PET-OMat-S (machine-learned potential) run on B3 AlAs, (110) surface plane, 6.1-Å-thick slab finished: surface energy = 0.74 J m-2
DFT (LDA) run on MgV₂O₆ (space group #12) finished: ΔEf = -2.75 eV per atom [experiment: formation enthalpy = -2.5353 eV/atom (298 K)]
RPBE run on hexagonal Na₃Sb, (101̄1) surface plane, 8.3-Å-thick slab finished: calculated VBM–CBM gap = 0.41 eV [experiment: Na3Sb (hexagonal, Na3As type, P63/mmc): band gap = 1.1 eV (n-type)]
PBE0@PBE run on HfSiO₄ (space group #65), (010) surface plane, 6.5-Å-thick slab finished: VBM depth below vacuum = 9.04 eV
HSE06@PBE run on ordered In₀.₆Al₀.₂Ga₀.₂P (space group #8), (010) surface plane, 8.1-Å-thick slab finished: CBM depth below vacuum = 3.84 eV
DFT (LDA) run on ordered GaSe₀.₅S₀.₅, S_Se× center in a sheet, 32-atom supercell finished: CBM depth below vacuum = 4.16 eV
r2SCAN+rVV10 run on Cu3Ti-type Cu₃Sn finished: electronic density of states near the Fermi level (within about 0.2 eV) = 0.257 states/eV per atom
DFT (LDA) run on K₂H₄PN (space group #6), Ba_K center (14-fold site), 1 out of 8 finished: calculated max. energy gap near EF = 1.659 eV, calculated energy of the lowest unoccupied state relative to the highest occupied state = 0.000 eV
HSE06@PBE run on BN (space group P-6m2), sheet, 2 layers finished: calculated smallest valence-to-conduction band gap at the same k-point = 5.948 eV [experiment: BN (hexagonal (h-BN), P63/mmc): smallest direct gap = 6.45 eV (film, doped, 300 K, photocurrent excitation spectroscopy)]
DFT-PBE run on NaLiGe4N6 (space group Cm) (remark: doubtful: it includes the strain energy of another functional's geometry) finished: ΔE_mix vs. Cmc21 LiGe₂N₃ and Cmc21 NaGe₂N₃ = 9.308 meV per atom
DFT-PBE run on HfZrO4 (space group Pmmn) finished: cell parameter a = 3.605 Å, b-axis lattice constant = 3.606 Å, length of lattice vector c = 10.51 Å
hybrid DFT (HSE06) run on WMo2S6 (space group Cm), sheet, 2 layers (remark: doubtful) finished: VBM depth below vacuum = 5.81 eV
DFT-PBEsol run on TiNbRu2 (space group P4/mmm) finished: volume = 14.7 A^3/atom
r2SCAN+rVV10 run on Si₃Se₂O₄ (space group #5), Sb_Si center (4-fold site), 1 out of 9 (remark: doubtful) finished: total spin magnetic moment of the cell = 0.333 Bohr magnetons, maximum local spin moment = 0.092 Bohr magnetons
RPBE run on In₃P₂As (space group #156), (112̄0) surface plane, 8.4-Å-thick slab (remark: doubtful: it includes the strain energy of another functional's geometry) finished: surface energy = 0.41 J m-2
r2SCAN+rVV10 run on GeSb₂Se₄ (space group #160), nanosheet, 1 monolayer (remark: doubtful) finished: VBM depth below vacuum = 4.98 eV
MACE-MPA-0 (machine-learned potential) run on CrNiAs (space group #189), Si_As center (next to 3 Cr and 6 Ni), 1 out of 9 finished: energy of substitution = -0.70 eV
PW91 run on TiAs (space group #194), (112̄0) surface plane, 5.5-Å-thick slab (remark: doubtful: it includes the strain energy of another functional's geometry) finished: surface energy = 1.41 J m-2
MACE-MPA-0 (machine-learned potential) run on TaNb₂N₃ (space group #155) finished: volume = 10.9 A^3/atom
r2SCAN+rVV10 run on Zn₂AsBr (space group #160), (112̄0) surface plane, 8.1-Å-thick slab finished: surface energy = 0.35 J m-2
HSE06@PBE run on stishovite (SiO₂) (space group #136), (100) surface plane, 12.7-Å-thick slab finished: calculated smallest valence-to-conduction band gap at the same k-point = 6.524 eV [experiment: bulk SiO2 (P42/mnm): optical gap = 8.75 eV (single crystal, 290 K, optical absorption threshold)]
MACE-MPA-0 (machine-learned potential) run on Bi2SbGaTe6 (space group Cm), sheet, 1 layer (remark: doubtful: it includes the strain energy of another functional's geometry) finished: ΔEf = -0.20 eV per atom
DFT-PBEsol run on In2GaAlP4 (space group Cm), neutral P-on-Ga antisite (site 1 of 2), 32-atom cell finished: mean outward relaxation of the nearest neighbours around the defect = -0.052 Å, maximum change in position of a host atom = 0.141 Å
PET-OMat-S (machine-learned potential) run on Ni₄AgCuSnSb (space group #119) finished: Hill-averaged shear modulus GH = 33.28 GPa, Young's modulus E in the Hill approximation = 92.33 GPa, Γ-point frequency of the computational cell's topmost phonon branch = 234.5 1/cm, Poisson's ratio (Hill) = 0.387